Simulation summary

scandium aluminum nitride (ScAlN2) in Pna2_1, orthorhombic, at 9 GPa by PBE (remark: doubtful) -> ΔH relative to P4/mmm -9.42 meV atom⁻¹
Li4YSbO6 in C2, monoclinic by PBE -> ΔHf -2.14 eV/atom
MoSeTe in P-3m1, trigonal by LDA -> calculated smallest direct gap 1.190 eV
moly disulfide, two-dimensional (2D) nanosheet, both in-plane lattice constants changed by -1.2% by Stillinger-Weber (force field) -> strain energy Es 3.505 meV atom⁻¹, average in-plane stress (tensile positive) -1.718 N/m
MgHgS2 in R3m, -3.6% biaxial strain in the (0001) plane, other dimensions held by PBEsol -> strain energy Es 28.30 meV atom⁻¹, average in-plane stress (σxx + σyy)/2 (tensile > 0) -5.624 GPa
SrAg4AsSb in R3m, -2.4% uniaxial strain along [0001] by r2SCAN+rVV10 -> electronic density of states near the Fermi level (within about 0.2 eV) 0.120 states/eV per atom
O3-NaVO2, +1.5% isotropic strain within the (001) plane by PBE+U (remark: not the ground state) -> largest on-site spin moment 1.763 μ_B; vs experiment: unstrained NaVO2 (C2/m): ordered moment = 0.98 μB (powder, for V)
intermetallic NbCo2Ru in P4/mmm, tetragonal by SevenNet-0 (machine-learned potential) -> ΔHf -0.11 eV/atom
barium iron tungsten oxide (Ba2FeWO6) in Fm-3m, cubic by PBE -> total magnetic moment per atom 0.40 μB/atom
magnesium zinc oxide (MgZnO2) in Pmn2_1, orthorhombic by PBEsol -> calculated density 4.273 g/cm^3, average nearest-neighbor distance 1.968 Å
cubic perovskite caesium cadmium fluoride, -2.4% isotropic strain within the (001) plane by HSE06 -> calculated smallest direct gap 6.905 eV
hafnium niobium molybdenum carbide (HfNbMo2C2) in P3m1, trigonal by r²SCAN -> ΔHf -0.45 eV/atom